r2SCAN meta-GGA run on Mg₃AgTe₄ (space group P4̄3m, no. 215) finished: volume = 33.4 Å³ per atom
r2SCAN meta-GGA run on MgNaSbO₄ (space group I4̄2d, no. 122) finished: volume = 12.1 Å³ per atom
r²SCAN+rVV10 run on Y₂LaCsF₁₀ (space group I4/mmm, no. 139) finished: volume = 14.9 Å³ per atom
r2SCAN meta-GGA run on Mn (space group I4̄3m, no. 217) finished: volume = 14.3 Å³ per atom; vs experiment: volume 12.20 Å³/atom (diffraction)
r²SCAN+rVV10 run on LiGe₂As₃O₁₂ (space group R3̄c, no. 167) finished: volume = 12.4 Å³ per atom
r²SCAN+rVV10 run on Bi₂Se (space group P3̄m1, no. 164) finished: volume = 31.7 Å³ per atom
r2SCAN meta-GGA run on K2Cu2HfTe4 (space group C222) finished: volume = 30.6 Å³ per atom
r2SCAN meta-GGA run on HfGa₅ZnN₇ (space group Cm, no. 8) finished: volume = 12.0 Å³ per atom